| Crystal | Space group | System | Functional | Remark | Result | experiment |
|---|---|---|---|---|---|---|
| Mg2Mn3AlS8 | R-3m | - | revPBE | - | theoretical Eg 0.00 eV | - |
| CsKBrI | P4mm | +2% biaxial strain in the (100) plane | HSE06@PBE | - | theoretical minimum direct band gap 4.938 eV | - |
| In4Ga3AlN8 | Pm | +1% biaxial strain in the (001) plane | PET-OMAD-S (machine-learned potential) | - | total energy per atom referenced to zero strain 1.925 meV atom⁻¹; direction-averaged in-plane stress σip (positive for tension) 2.364 GPa | - |
| FePSe3 | R-3 | -2.4% biaxial strain in the (0001) plane | vdW-DF-cx | doubtful | density of electronic states g(E) within roughly 0.2 eV on either side of the Fermi level 0.518 states/eV per atom | - |
| palmierite-type strontium orthovanadate | - | +2.4% uniaxial strain along [0001], other dimensions held | MACE-MPA-0 (machine-learned potential) | - | total energy per atom referenced to zero strain 4.606 meV atom⁻¹; uniaxial stress σ (positive in tension) 3.995 GPa | - |
| Ge2V3C3Sn2 | P3m1 | - | DFT-PBE | - | theoretical Eg 0.00 eV | - |
| ordered W0.5Mo0.5Te2 | P-6m2 | - | DFT-PBE | doubtful: it includes the strain energy of another functional's geometry | formation energy per atom -0.15 eV atom⁻¹ | - |
| Cd6S5Se | P3m1 | +0.8% biaxial strain in the (10-10) plane | DFT-PBEsol | - | lattice constant c 20.43 angstrom; D_calc 4.993 g/cc; mean NN distance 2.534 angstrom; minimum distance from S to its nearest neighbors 2.523 angstrom; d_max from S to its first coordination shell 2.533 angstrom; lattice strain perpendicular to the (10-10) planes -0.901 % | - |
| In2CN | P4/mmm | - | PET-MAD-S 1.6 (machine-learned potential) | - | elastic tensor component C44 101.6 GPa; ν (Hill average) 0.278; aggregate compressional wave velocity VP 5.762 km s⁻¹; speed of sound (shear waves, polycrystal) 3.196 km s⁻¹; Debye temperature from elastic wave velocities 449.4 K | - |
| Sn2TiTaO6 | P4/mmm | - | DFT-PBE | - | density of electronic states g(E) within roughly 0.2 eV on either side of the Fermi level 0.344 states/eV per atom | - |
| beta-cobalt monoaluminide | - | - | DFT-PBEsol | - | volume per atom 11.3 Å³/atom | - |
| Re2CoGa | Fm-3m | - | DFT-PBEsol | - | lowest zone-center optical phonon frequency (negative if imaginary) 143.9 cm^-1 | - |
| MgZn5O6 | R3 | - | DFT-r2SCAN | - | harmonic mean of the directional hole effective masses 0.716 mₑ | - |
| Co2Pt3Si10 | I4/mmm | +1.2% biaxial strain in the (001) plane | SevenNet-l3i5 (machine-learned potential) | - | total energy per atom referenced to zero strain 1.388 meV atom⁻¹; direction-averaged in-plane stress σip (positive for tension) 1.244 GPa | - |
| SbScSe2Te | - | sheet | DFT-r2SCAN | doubtful | VBM depth below vacuum 4.94 eV | - |
| CdZn2Te3 | C222_1 | +2.25% biaxial strain in the (100) plane, other dimensions held | PET-OMAD-S+D3(BJ) (machine-learned potential) | - | total energy per atom referenced to zero strain 9.562 meV atom⁻¹; direction-averaged in-plane stress σip (positive for tension) 2.219 GPa | - |
| NaOH (caustic soda) | Pbcm | +0.75% biaxial strain in the (010) plane | DFT-PBEsol | - | volume per atom 9.7 Å³/atom | unstrained NaOH (P21/m): volume 10.98 Å³/atom (diffraction) |
| GdLaNi4 | F-43m | - | DFT-PBE | - | magnetization M 1.18 μB/atom | - |
| Mg6CdZnO8 | C2/m | +1.5% uniaxial strain along [100] | DFT-PBE | - | harmonic mean of the directional hole effective masses 1.049 mₑ; total energy per atom referenced to zero strain 1.755 meV atom⁻¹; uniaxial stress σ (positive in tension) 3.887 GPa | - |
| chalcopyrite silver indium disulfide | I-42d | - | HSE06@PBE | - | theoretical Eg 1.42 eV | band gap 1.9 eV (chalcopyrite) |
| LaPt2B | P6_222 | +3% biaxial strain in the (0001) plane | DFT-r2SCAN | - | theoretical Eg 0.00 eV | - |
| Y2BiO2 | I4/mmm | +0.75% biaxial strain in the (001) plane | DFT-PBEsol | - | total energy per atom referenced to zero strain 1.307 meV atom⁻¹; direction-averaged in-plane stress σip (positive for tension) 1.391 GPa | - |
| γ-TiH | P42/mmc | - | DFT-PBEsol | - | density of electronic states g(E) within roughly 0.2 eV on either side of the Fermi level 0.564 states/eV per atom; mean carrier speed at the Fermi energy 2.532 10⁵ m/s | - |
| rhombohedral cesium tribromogermanate | R3m | - | rSCAN | - | theoretical Eg 0.65 eV | - |
| Li2SnMoO6 | R-3 | - | DFT-PBE | - | theoretical Eg 2.48 eV | - |
| MgSnN2 | R3m | +2% biaxial strain in the (11-20) plane | PET-MAD-S 1.6 (machine-learned potential) | - | lowest zone-center optical phonon frequency (negative if imaginary) 135.4 cm^-1 | - |
| ordered Rb0.5K0.5Cl | P4/mmm | +1% uniaxial strain along [100] | PW91 | - | total energy per atom referenced to zero strain 0.192 meV atom⁻¹; uniaxial stress σ (positive in tension) 0.172 GPa | - |
| spinel tritin tetranitride | - | - | r²SCAN+D3(BJ) | - | double refraction (ne − no) 0.000 | - |
| SrHfH6 | R-3m | - | PET-OMat-S (machine-learned potential) | - | lowest zone-center optical phonon frequency (negative if imaginary) -544.9 cm^-1 | - |
| SrAl6ZrO12 | C2 | -2% biaxial strain in the (100) plane | DFT-PBE | - | harmonic mean of the directional hole effective masses 2.330 mₑ; total energy per atom referenced to zero strain 6.220 meV atom⁻¹; direction-averaged in-plane stress σip (positive for tension) -3.914 GPa | - |
| Ba4As3 | I-43d | -3% uniaxial strain along [001] | DFT-PBEsol | - | D_calc 5.500 g/cc; mean NN distance 3.219 angstrom; minimum distance from Ba to its nearest neighbors 3.204 angstrom; d_max from Ba to its first coordination shell 3.812 angstrom; average lateral strain 0.718 % | - |
| BiFeO3 (bismuth iron oxide) | R3m | - | DFT-r2SCAN | - | a-axis lattice constant 5.613 angstrom; lattice constant c 7.077 angstrom; D_calc 8.071 g/cc; mean NN distance 1.975 angstrom | BiFeO3 (rhombohedral R3c): density 8.33 g/cm³ (powder, X-ray density, XRD Rietveld) |